Calculated properties

Crystal	Space group	Case	measured	Functional	Remark	Result
C₃₀H₂₀	P1̄, #2	P = 2 GPa	-	r²SCAN+D3(BJ)	doubtful: the cell isn't fully relaxed	computed smallest direct gap 1.550 eV
Ga₃In₃P₂Sb₄	Cm, #8	-	-	r2SCAN meta-GGA	-	cell volume per atom 29 Å³/atom
Fe-Pt-Pd compound FePt₂Pd₆	C2/m, #12	-	-	EAM (force field)	-	lowest q = 0 optical phonon frequency ν_opt (minus sign if imaginary) 75.10 cm^-1
Pb₂MnNSb	P4/mmm, #123	-	-	r2SCAN meta-GGA	not the ground state	computed band gap 0.0 eV
ordered Rb₂Zn₀.₅Cd₀.₅Ge₀.₅Sn₀.₅	Cm, #8	Cm configuration, 67% heteroatomic pairs	-	HSE06 hybrid DFT	doubtful: it includes the strain energy of another functional's geometry	relative energy vs. the Cm ordering with 100% heteroatomic pairs 0.814 meV per atom
SnC₂N₂Se₂	P1̄, #2	P = 1 GPa	-	r²SCAN+rVV10	-	largest Sn–ligand distance in the first coordination shell 2.294 Å; relative volume change -5.382 %
beryllium mercury tin arsenide BeHgSn₂As₄	I4̄, #82	-	-	r2SCAN meta-GGA	-	cell volume per atom 25 Å³/atom
titanium vanadium tin sulfide TiVSnS₆	R3, #146	-	-	r2SCAN meta-GGA	-	density of electronic states g(E) within roughly 0.2 eV on either side of the Fermi level 0.311 states/eV per atom
CaAl2Te4	P-42m	-	-	HSE06 hybrid DFT	-	computed smallest direct gap 2.213 eV; isotropic shear modulus μ (Hill approximation) 5.95 GPa; VRH-averaged elastic modulus E 16.67 GPa; C11 37.98 GPa; C12 32.93 GPa; C13 17.62 GPa
manganese tungsten oxide Mn₃WO₆	R3̄, #148	-	Mn3WO6 (Ni3TeO6-type, R3): ordered moment 4.4 μB (for Mn, 5 K, neutron powder diffraction)	LDA+U+SOC	not the ground state	largest on-site spin moment 4.555 μB; maximum magnitude of the site-projected orbital moment 0.019 μB
tungsten tantalum boride W₃TaB₄	Amm2, #38	-	-	r2SCAN meta-GGA	-	largest W–ligand distance in the first coordination shell 2.516 Å
Co4PtNi4	I4/mmm	-	-	DFT (PBEsol)	-	cell length a 7.478 Å; c-axis length 3.525 Å; crystallographic density D_x 11.22 g/cc; average nearest-neighbor distance 2.410 Å